{"formula": "FeVSiO5", "sg": "C2/c", "xc": "r2SCAN+U", "volumetric mass density [g/cm3]": 3.97, "energy above the convex hull of competing phases [meV per atom]": 18}
{"formula": "Cu2ZnS2", "sg": "I-42d", "xc": "r2SCAN+rVV10", "volumetric mass density [g/cm3]": 4.61, "cohesive energy [eV atom⁻¹]": 3.61}
{"formula": "KBeGaAs2", "sg": "I-4m2", "xc": "r2SCAN+rVV10, from the elastic constants", "v_L (polycrystal) [km/s]": 4.06, "polycrystalline shear wave velocity v_s [km/s]": 2.25, "Debye characteristic temperature from elastic data [K]": 255}
{"formula": "Nb2BN", "sg": "Cmcm", "expt.": "density 7.85 g/cm³ (orthorhombic, powder, X-ray density, nitrogen-deficient Nb2BN(1-x), X-ray diffraction)", "xc": "PBE", "volumetric mass density [g/cm3]": 7.86, "energy above the convex hull of competing phases [meV per atom]": 17, "cohesive energy [eV atom⁻¹]": 7.33, "DOS(E_F) [per eV per atom]": 0.28}
{"formula": "CoMnMoO6", "sg": "P-421m", "xc": "r2SCAN+rVV10", "degree of spin polarisation of a current flowing in the best direction [%]": 72, "maximal altermagnetic spin-splitting energy [eV]": 0.65, "avg. altermagnetic splitting ΔE_avg [eV]": 0.125, "energy of the lowest non-altermagnetic order relative to the lowest altermagnetic order [meV per magnetic atom]": 7.5}
{"formula": "VBrOF6", "sg": "P-1", "xc": "r2SCAN+D4", "theoretical E_g [eV]": 2.85}
{"formula": "ScRhAs", "sg": "Pnma", "xc": "r2SCAN", "volumetric mass density [g/cm3]": 7.53, "energy above the convex hull of competing phases [meV per atom]": -78, "cohesive energy [eV atom⁻¹]": 5.32, "DOS(E_F) [per eV per atom]": 0.73}
{"formula": "Ca2OsH6", "sg": "Fm-3m", "xc": "HSE06", "theoretical minimum direct band gap [eV]": 4.00}
{"formula": "γ-FeO2H", "sg": "Cmcm", "expt.": "FeO2H (Pnma): ordered moment 3.64 μB (for Fe, at 65 K, by neutron diffraction, on a powder); FeO2H (α, goethite, Pnma): saturation magnetisation 0.0025 T (298 K, approximate, weak ferromagnetism of antiferromagnet)", "xc": "r2SCAN+U", "maximum local magnetic moment [Bohr magnetons]": 3.96, "magnetic polarization J [T]": 0.00, "ferromagnetic stabilization energy relative to the lowest competing magnetic order [meV per magnetic atom]": -110}
{"formula": "MgInGaTe4", "sg": "I-4", "xc": "HSEsol", "theoretical E_g [eV]": 2.10}
{"formula": "NbNi2", "sg": "I4/mmm", "xc": "r2SCAN", "E_form [eV atom⁻¹]": -0.23}
{"formula": "Rb4(O2)Br2", "sg": "I4/mmm", "xc": "r2SCAN+rVV10", "E_form [eV atom⁻¹]": -1.57}
{"formula": "Th7Ge3", "sg": "P63mc", "xc": "LDA", "volumetric mass density [g/cm3]": 11.30, "DOS(E_F) [per eV per atom]": 1.29}
{"formula": "TiMnCoSi", "sg": "F-43m", "xc": "r2SCAN", "E_form [eV atom⁻¹]": -0.54}
{"formula": "LiZnVO4", "sg": "I212121", "xc": "HSE06", "theoretical E_g [eV]": 4.78}
{"formula": "KCr3Se2S3", "sg": "C2/m", "xc": "r2SCAN", "E_form [eV atom⁻¹]": -1.09}